Computed values

With DFT-PBEsol, we obtain for Li3SrAlTe4 (P-43m) (-2% biaxial strain in the (001) plane) a calculated energy band gap of 1.32 eV.

With LDA+SOC, we obtain for TaMoTe4 (P-6m2) a density of electronic states g(E) within roughly 0.2 eV on either side of the Fermi level of 0.493 states/eV per atom.

Calculations on MoSSe (P-6m2, hexagonal) (-2.4% uniaxial strain along [1-100], other dimensions held) with DFT (LDA) yield a ΔE vs. the undeformed cell of 7.655 meV atom⁻¹ and a uniaxial normal stress (compression negative) of -5.756 GPa.

Calculations on LiLaGeP2 (Pmmm, orthorhombic) (on the lattice of LiLaSnP2) with LDA (VWN) yield a density of electronic states g(E) within roughly 0.2 eV on either side of the Fermi level of 0.314 states/eV per atom.

With DFT-PBE, we obtain for GaHg (P213, cubic) (+2% uniaxial strain along [001], other dimensions held) an average distance from each atom to its closest neighbor of 2.960 angstrom, a shortest center-to-vertex distance in the Ga coordination polyhedron of 2.960 angstrom and a longest Ga bond length in the first coordination shell of 3.613 angstrom.

Calculations on MgZn3O4 (I-42m, tetragonal) (+0.75% biaxial strain in the (100) plane) with PET-OMat-S (machine-learned potential) yield a ΔE vs. the undeformed cell of 0.498 meV atom⁻¹ and an avg. in-plane stress (+ = tension) of 0.826 GPa.

With PBE+U, we obtain for MgBi2CrO6 (R3, rhombohedral) an atomic volume of 12.7 Å^3/atom.

Calculations on Hf3NbSe8 (Pm-3m, cubic) (at 4.5 GPa) with DFT-r2SCAN (remark: doubtful: the average over energy may be far from the value at the Fermi level itself, and can even change the other way) yield a density of electronic states g(E) within roughly 0.4 eV on either side of the Fermi level of 0.526 states/eV per atom.

With DFT-PBEsol, we obtain for InGa4PSb4 (R3m, rhombohedral) (+2% biaxial strain in the (10-10) plane) a density of electronic states g(E) within roughly 0.2 eV on either side of the Fermi level of 0.079 states/eV per atom, a ΔE vs. the undeformed cell of 6.704 meV atom⁻¹ and an avg. in-plane stress (+ = tension) of 1.904 GPa.

Calculations on Au2P (Fd-3m, cubic) with PET-OMat-S (machine-learned potential) yield an atomic volume of 19.2 Å^3/atom.

With DFT-PBE, we obtain for BaAl2ZrO6 (R32) (at 2 GPa) a unit-cell parameter a of 5.382 angstrom, a lattice parameter c of 13.25 angstrom, a ρ of 5.674 g/cm3, an average distance from each atom to its closest neighbor of 2.009 angstrom, a shortest center-to-vertex distance in the Zr coordination polyhedron of 2.073 angstrom and a longest Zr bond length in the first coordination shell of 2.073 angstrom.

Calculations on InAl5P6 (Cm, monoclinic) (-1% uniaxial strain along [010]) with GFN1-xTB (tight binding) yield an atomic volume of 22.2 Å^3/atom.

Calculations on La2CdSn (Amm2, orthorhombic) with DFT-r2SCAN (remark: doubtful: it includes the strain energy of another functional's geometry) yield a ΔEf of -0.65 eV/atom.

With DFT-PBE, we obtain for BN (boron nitride) (F-43m, cubic) a calculated energy band gap of 4.46 eV. When BN (F-43m) is measured, the band gap is 6.4 eV (zincblende, 300 K, indirect).

With DFT-PBEsol, we obtain for Y5Sb3 (P63/mcm, hexagonal) (-1% uniaxial strain along [1-100]) a calculated energy band gap of 0.00 eV.

Calculations on MoSb2 (Pnnm, orthorhombic) with DFT-PBEsol yield a density of electronic states g(E) within roughly 0.2 eV on either side of the Fermi level of 0.797 states/eV per atom.

With HSE06@PBE, we obtain for rock-salt SrSe (Fm-3m) (at 2 GPa) a calculated minimum vertical band gap of 3.712 eV. When SrSe (Fm-3m) at ambient pressure is measured, the smallest direct gap is 4.47 eV (single crystal, optical spectra).

Calculations on 2H delafossite copper aluminum oxide with DFT-r2SCAN yield an atomic volume of 9.9 Å^3/atom. In the lab, it shows a volume of 9.99 Å³/atom (diffraction).

Calculations on V2Te3 (R-3) (-2% biaxial strain in the (0001) plane) with DFT-PBEsol yield a net magnetic moment μ of 0.77 μ_B/atom.

Calculations on Mg7Mn5O12 (P3m1, trigonal) with PBE+U yield a unit-cell parameter a of 3.079 angstrom and a lattice parameter c of 30.28 angstrom.

Calculations on Nb2MoSi6 (C222) (-2.25% biaxial strain in the (001) plane, other dimensions held) with DFT-r2SCAN yield an average distance from each atom to its closest neighbor of 2.535 angstrom, a shortest center-to-vertex distance in the Nb coordination polyhedron of 2.572 angstrom and a longest Nb bond length in the first coordination shell of 2.724 angstrom.

With DFT-PBEsol, we obtain for L12-ordered Fe3Pt a density of electronic states g(E) within roughly 0.2 eV on either side of the Fermi level of 1.154 states/eV per atom, a spin polarization near the Fermi level of -35.65 %, an arithmetic mean of the Voigt and Reuss shear moduli of 62.14 GPa, a Young's modulus (Voigt–Reuss–Hill average) of 167.5 GPa, an elastic stiffness coefficient c11 of 220.8 GPa and an elastic stiffness coefficient c12 of 164.9 GPa.

Calculations on Co2FeAl3O8 (R-3m, rhombohedral) with DFT-r2SCAN yield a net magnetic moment μ of 0.00 μ_B/atom.

With TPSS, we obtain for MnHg2Pb2 (Fmmm, orthorhombic) a net magnetic moment μ of 0.56 μ_B/atom.

With DFT-PBE, we obtain for TiMo2N3 (P-3m1, trigonal) an atomic volume of 9.9 Å^3/atom.

With DFT-PBEsol, we obtain for gamma-HMnO2 (P21/c) an atomic volume of 8.1 Å^3/atom. Measurements on it find a volume of 8.45 Å³/atom (diffraction).

Calculations on Mg3ZnS4 (Cm) with HSE06@PBE yield a calculated minimum vertical band gap of 3.853 eV.

With DFT-PBE, we obtain for VReTe4 (P-6m2, hexagonal) (at 3 GPa) (remark: doubtful) a density of states at the Fermi level of 0.668 states/eV per atom.

With PBE+D3(BJ), we obtain for AlBN2 (Cm, monoclinic) a ΔEf of -0.32 eV/atom.

With DFT (LDA), we obtain for CuV2Se4 (Fd-3m, cubic) (remark: not the ground state) a ρ of 6.144 g/cm3, an average distance from each atom to its closest neighbor of 2.342 angstrom, a unit-cell parameter a of 10.13 angstrom and an avg. NN distance at the V site (6 neighbors) of 2.481 angstrom.

With DFT-PBEsol, we obtain for SiO2 (silica) (C2, monoclinic) (-2% uniaxial strain along [010]) a calculated energy band gap of 5.78 eV. Measurements on unstrained SiO2 (hexagonal, P3121) find a band gap of 8.9 eV (direct).

With PBE+D3(BJ), we obtain for Al4Se3Te3 (P2/m) (+0.75% biaxial strain in the (001) plane) a density of electronic states g(E) within roughly 0.2 eV on either side of the Fermi level of 0.167 states/eV per atom, a ΔE vs. the undeformed cell of 0.872 meV atom⁻¹ and an avg. in-plane stress (+ = tension) of 0.843 GPa.